DFT results

r²SCAN+D4 predicts that silver indium telluride (AgInTe2) in I-42d, #122 has a formation energy of -0.35 eV/atom. Experimentally, it has a formation enthalpy of -115.1 kJ/mol (powder, 298 K, solid-state EMF at 420-489 K).

DFT (PBE) gives AsGaInN in P3m1, #156 a formation energy of -0.08 eV/atom.

DFT-LDA predicts that GeScInS4 in R3m has a formation energy of -1.06 eV/atom.

DFT (PBEsol) gives O5TiW in Pmn21, #31 a formation energy of -2.52 eV/atom.

DFT (PBE) predicts that CdMgS3Zn in P3m1, #156 (remark: doubtful: it includes the strain energy of another functional's geometry) has a formation energy of -0.80 eV/atom.

SevenNet-0 (machine-learned potential) predicts that C2N3Nb3Ru2 in Amm2, #38 has a formation energy of -0.17 eV/atom.

PW91 predicts that LuO6Ti2Y in P4/mmm, #123 (remark: doubtful: it includes the strain energy of another functional's geometry) has a formation energy of -3.00 eV/atom.

PBE+U gives Lu2Mn2BiO7 in Cmc21 a formation energy of -2.73 eV/atom.

DFT (PBEsol) predicts that NbO6PbTi2 in P4/mmm, #123 (remark: doubtful: it includes the strain energy of another functional's geometry) has a formation energy of -2.28 eV/atom.

r2SCAN meta-GGA predicts that ordered AlP0.5Sb0.5 in P-4m2, #115 (remark: doubtful: it includes the strain energy of another functional's geometry) has a formation energy of -0.42 eV/atom.

PET-OMat-S (machine-learned potential) predicts that YSc2N3 in C2/c has a formation energy of -1.86 eV/atom.

DFT-LDA gives ordered Ge0.25Si0.75 in R3, #146 (remark: doubtful: it includes the strain energy of another functional's geometry) a formation energy of 0.02 eV/atom.

PET-OMat-S (machine-learned potential) gives cobalt monosilicide (CoSi) in P4/mmm, #123 a formation energy of -0.41 eV/atom. Experimentally, CoSi (P213) has a formation enthalpy of -100 kJ/mol (298 K).

r2SCAN meta-GGA gives VSiC2 in P3m1 a formation energy of -0.13 eV/atom.

r2SCAN meta-GGA gives Li2NbO6V in R3, #146 (remark: doubtful: it includes the strain energy of another functional's geometry) a formation energy of -2.59 eV/atom.

DFT (PBE) predicts that WV7N8 in P-3m1 (remark: doubtful: it includes the strain energy of another functional's geometry) has a formation energy of -1.03 eV/atom.